DFT results

According to HSE06, HfIn2Sn in I-4m2 has a cell volume per atom of 22.4 Å^3/atom.
According to optB88-vdW, CaBaAs2 in P-6m2 has a cell volume per atom of 32.1 Å^3/atom.
At the HSE03 level, MoNb in Fd-3m shows a cell volume per atom of 16.4 Å^3/atom.
At the r²SCAN level, AgGaSe2 in P-4m2 shows a cell volume per atom of 24.8 Å^3/atom. In the lab, AgGaSe2 (I-42d) shows a volume of 24.42 Å³/atom (diffraction).